Calculated properties

Compound	Space group	Theory	Remark	Result	measured
Hf2TiN	P63/mmc, No. 194	r²SCAN+rVV10	the magnetic order is undecided	largest local moment 0.17 μ_B; magnetization 0.00 T; unsigned degree of spin polarisation at E_F 0.00 %; energy change from FM to the most stable non-FM ordering -0.5 meV per magnetic atom	-
NaFeSnO4	Pmc21, No. 26	r²SCAN+U	-	largest local moment 4.02 μ_B; magnetization 0.00 T; energy change from FM to the most stable non-FM ordering -7 meV per magnetic atom	-
La2Ag3	Cmcm	DFT-r2SCAN	the magnetic order is undecided	largest local moment 0.12 μ_B; magnetization 0.02 T; unsigned degree of spin polarisation at E_F 10 %	-
Y3MgN2	P63/mmc, No. 194	DFT-r2SCAN	-	largest local moment 0.08 μ_B; magnetization 0.00 T; unsigned degree of spin polarisation at E_F 0.00 %	-
Ca3InO	Pm-3m	DFT-r2SCAN	-	largest local moment 0.11 μ_B; magnetization 0.03 T; unsigned degree of spin polarisation at E_F 10 %; energy change from FM to the most stable non-FM ordering 8 meV per magnetic atom	-
Cu15Mg8CrO32	C2/m	r²SCAN+U	the magnetic order is undecided	largest local moment 2.34 μ_B; magnetization 0.06 T; energy change from FM to the most stable non-FM ordering 0.0 meV per magnetic atom	-
Ni5Cu7	P-3m1, No. 164	DFT-r2SCAN	the magnetic order is undecided	largest local moment 0.84 μ_B; magnetization 0.31 T; unsigned degree of spin polarisation at E_F 56 %; energy change from FM to the most stable non-FM ordering 0.0 meV per magnetic atom	-
Cu7FeV8O32	C2/m, No. 12	HSE06+D3	the magnetic order is undecided	largest local moment 3.11 μ_B; magnetization 0.12 T	-
orthorhombic perovskite calcium iridate	-	DFT-r2SCAN	-	largest local moment 0.46 μ_B; magnetization 0.20 T; unsigned degree of spin polarisation at E_F 82 %; energy change from FM to the most stable non-FM ordering 15 meV per magnetic atom	CaIrO3 (Cmcm): saturation moment per atom = 0.008 μB (polycrystal, 5 K, SQUID magnetometry)
CrTi15S32	R-3m	r²SCANh	the magnetic order is undecided	largest local moment 2.72 μ_B; magnetization 0.04 T	-
Mn5Ir2	C2/m, No. 12	DFT-r2SCAN	the magnetic order is undecided	largest local moment 3.69 μ_B; magnetization 0.00 T; unsigned degree of spin polarisation at E_F 0.00 %	-
Ta2FeAl3	Pbcm	DFT-r2SCAN	-	largest local moment 2.10 μ_B; magnetization 0.00 T; unsigned degree of spin polarisation at E_F 0.00 %; energy change from FM to the most stable non-FM ordering -51.7 meV per magnetic atom	-
Ag8Cu8Zn8Sn7TcSe32	C2, No. 5	r²SCAN+rVV10	the magnetic order is undecided	largest local moment 1.84 μ_B; magnetization 0.00 T; unsigned degree of spin polarisation at E_F 0.00 %; energy change from FM to the most stable non-FM ordering -2 meV per magnetic atom	-
Cr3Al2B4	Immm	DFT-r2SCAN	-	largest local moment 1.79 μ_B; magnetization 0.00 T; unsigned degree of spin polarisation at E_F 0.00 %; energy change from FM to the most stable non-FM ordering -78 meV per magnetic atom	-
pyrite-type iridium dioxide	-	r²SCAN+rVV10	-	largest local moment 0.25 μ_B; magnetization 0.23 T; unsigned degree of spin polarisation at E_F 16 %; energy change from FM to the most stable non-FM ordering 12 meV per magnetic atom	-
Co2ZnB	C2/m	r²SCAN+rVV10	-	largest local moment 1.27 μ_B; magnetization 0.00 T; unsigned degree of spin polarisation at E_F 0.00 %; energy change from FM to the most stable non-FM ordering -21 meV per magnetic atom	-
GeVO2	C2/m	r²SCAN+U	-	largest local moment 1.48 μ_B; magnetization 0.00 T; unsigned degree of spin polarisation at E_F 0.00 %; energy change from FM to the most stable non-FM ordering -46 meV per magnetic atom	-
MnRu5Al4	P4/mmm, No. 123	DFT-r2SCAN	-	largest local moment 3.16 μ_B; magnetization 0.00 T; unsigned degree of spin polarisation at E_F 0.00 %; energy change from FM to the most stable non-FM ordering -12 meV per magnetic atom	-
Mg2MnPd5	Pbam, No. 55	DFT-r2SCAN	-	largest local moment 4.12 μ_B; magnetization 0.00 T; unsigned degree of spin polarisation at E_F 0.00 %; energy change from FM to the most stable non-FM ordering -19 meV per magnetic atom	-
Cr2TaO6	P42/mnm, No. 136	DFT-r2SCAN	-	largest local moment 2.11 μ_B; magnetization 0.63 T; unsigned degree of spin polarisation at E_F 100 %; energy change from FM to the most stable non-FM ordering 32 meV per magnetic atom	-
ScMnPt2	Fm-3m, No. 225	DFT-r2SCAN	-	largest local moment 4.22 μ_B; magnetization 0.84 T; unsigned degree of spin polarisation at E_F 5 %; energy change from FM to the most stable non-FM ordering 12 meV per magnetic atom	-
UPtZn	Pnma, No. 62	DFT-r2SCAN	the magnetic order is undecided	largest local moment 2.25 μ_B; magnetization 0.00 T; unsigned degree of spin polarisation at E_F 0.00 %; energy change from FM to the most stable non-FM ordering -3 meV per magnetic atom	-
Ca2AlVO5	Ima2, No. 46	DFT-r2SCAN	-	largest local moment 1.40 μ_B; magnetization 0.00 T; energy change from FM to the most stable non-FM ordering -23 meV per magnetic atom	-
Ti2Cr2C3	R-3m	DFT-r2SCAN	-	largest local moment 2.03 μ_B; magnetization 0.00 T; unsigned degree of spin polarisation at E_F 0.00 %; energy change from FM to the most stable non-FM ordering -214 meV per magnetic atom	-
G-phase Ti6Co7Al16	-	DFT-r2SCAN	-	largest local moment 0.32 μ_B; magnetization 0.11 T; unsigned degree of spin polarisation at E_F 51 %	-
NaLa2IrO6	P21/c	DFT-r2SCAN	-	largest local moment 0.82 μ_B; magnetization 0.00 T; energy change from FM to the most stable non-FM ordering -2 meV per magnetic atom	-
Fe2VSe3	P21/m, No. 11	r²SCAN+rVV10	-	largest local moment 3.05 μ_B; magnetization 0.00 T	-
Fe2Pt3Al	P4/mmm, No. 123	DFT-r2SCAN	the magnetic order is undecided	largest local moment 3.30 μ_B; magnetization 0.00 T; unsigned degree of spin polarisation at E_F 0.00 %; energy change from FM to the most stable non-FM ordering -1 meV per magnetic atom	-
Fe3Rh4Ge	Im-3m, No. 229	DFT-r2SCAN	-	largest local moment 3.38 μ_B; magnetization 0.00 T; unsigned degree of spin polarisation at E_F 0.00 %; energy change from FM to the most stable non-FM ordering -9 meV per magnetic atom	-